Computed values

KBaVO4 (Pnma) by DFT (r2SCAN) → formation energy -2.88 eV per atom
Ba2Pt2SiAs (P21) by DFT (r2SCAN) → magnetic moment 0.00 μB per atom
WSe2–MoSe2 alloy (20% MoSe2) doped with Nb to 10^19.5 cm⁻³, grown at 900 °C, anion share 0.75 and a hydrogen partial pressure of 10^−4 bar, with a post-growth anneal at 550 °C by VASP (PBEsol with hybrid band edges) (remark: in holes, at the solubility limit) → log10 of the doping limit per cm³ 20.65
KTh4As5 (R-3m), element: H by DFT (r2SCAN) → mean binding energy of H in the voids -0.08 eV per atom, swelling on filling with H 3.0 %, H atoms taken up per formula unit 2
La2PO2 (Cmce) by DFT (r2SCAN) → density 5.10 g/cm³, cohesive energy 6.31 eV/atom
orthorhombic GeS(011) surface by HSE06, with the vacuum from r2SCAN+rVV10 → ionisation energy by HSE06 5.61 eV, electron affinity by HSE06 4.00 eV; vs lab value: GeS (Pnma): electron affinity 4.11 eV (photoemission ionisation energy minus band gap); GeS (orthorhombic (GeS-type, Pnma)): ionisation energy 5.7 eV (photoemission)
La4Cu2S3 (P-3m1) by DFT (PBE) → magnetic moment 0.00 μB per atom
BaSrSb(001) surface (I4/mmm) by RPBE → adsorption energy of whole NH3 in RPBE -0.43 eV
Hf2S(0001) surface (P-3m1) by DFT (r2SCAN) → work function 4.88 eV
HfSnS3(102) surface (Pnma) by r2SCAN+rVV10 → surface energy 0.31 J/m²
AcPdSi3 (I4mm) by DFT (r2SCAN) → formation energy -0.68 eV per atom
La2ThAl4 (Immm) by DFT (r2SCAN) → calculated band gap 0.00 eV